La2PtAu (space group R3m) was studied in PBEsol (remark: without LO-TO splitting), where its maximum zone-center phonon frequency (no LO-TO splitting) equals 141 cm⁻¹.

Within DD-r²SCANH, BeZnSeTe (space group Pmm2) (+1.2% uniaxial strain along [001]) is found to have a theoretical direct band gap of 2.608 eV.

Within PBEsol, NaCa2SbO (space group P4/mmm) is found to have a bulk modulus K of 57 GPa.

V2PdCuS4 (space group P-3m1) was studied in PET-MAD-S 1.6 (machine-learned potential), where its bulk modulus K equals 109 GPa.

potassium metaaluminate (KAlO2) (space group I-42d) was studied in r²SCAN+D3(BJ), where its V/N equals 14.1 Å³/atom. In experiments on KAlO2 (Pbca), the volume is 14.35 Å³/atom (diffraction).

wurtzite beryllia (+1% biaxial strain in the (10-10) plane) was studied in HSE06, where its theoretical energy band gap equals 9.40 eV. Experiment gives unstrained BeO (wurtzite, P63mc) a band gap of 10.6 eV.

Within PBEsol, LaPtGa2Al (space group Imm2) is found to have a V/N of 19.6 Å³/atom.

BiTe3 (space group P4/mmm) was studied in PBEsol, where its crystallographic density D_x equals 7.682 g/cm^3, its mean distance to the closest neighbouring atom equals 3.158 Å, its lattice parameter a equals 4.466 Å, its c equals 6.415 Å and its average nearest-neighbor distance at the 6-coordinate Bi site equals 3.174 Å.

VPtNi (space group P-6m2) was studied in HSE06, where its near-Fermi-level density of states (DOS, window half-width ≈ 0.2 eV) equals 0.503 states/eV per atom and its average electron speed at the Fermi level equals 5.902 10⁵ m/s.

Within r²SCAN+D3(BJ)-ATM, K5AgO2Po (space group P4/mmm) (remark: doubtful) is found to have an effective mass of electrons of 1.07 mₑ.

Within HSE06, TaMo5 (space group P2/m) (-1% uniaxial strain along [100]) is found to have a V/N of 15.7 Å³/atom.

Within HSE06, SnWS3Se (space group P3m1) (remark: doubtful: it includes the strain energy of another functional's geometry) is found to have a formation energy per atom of -0.31 eV per atom.

Within PBEsol, Ba4MgZn3Ge4 (space group I-42m) (remark: without LO-TO splitting) is found to have a maximum zone-center phonon frequency (no LO-TO splitting) of 264 cm⁻¹.

SrCaAg2Ga2 (space group P-3m1) was studied in optPBE-vdW, where its near-Fermi-level density of states (DOS, window half-width ≈ 0.2 eV) equals 0.669 states/eV per atom, its arithmetic mean of the Voigt and Reuss shear moduli equals 20.42 GPa, its VRH Young's modulus equals 52.87 GPa, its elastic constant C11 equals 86.23 GPa, its elastic constant C12 equals 36.66 GPa and its elastic constant C13 equals 29.95 GPa.

Within r2SCAN, LiC2HO2 (space group P-1) is found to have a lattice parameter a of 3.328 Å, a length of lattice vector b of 4.930 Å, a c of 7.446 Å, a crystallographic density D_x of 1.819 g/cm^3, a mean distance to the closest neighbouring atom of 1.315 Å and a minimum distance from Li to its nearest neighbors of 1.933 Å. Experiment gives LiC2HO2 (P-1) a = 3.339, b = 4.93, c = 7.474 Å (120 K, X-ray diffraction, on the paper's own axes).

BaHOBr (space group P63mc) (on the lattice of SrHOBr) was studied in vdW-DF2, where its lowest zone-center optical phonon frequency (negative if imaginary) equals 26.39 cm⁻¹.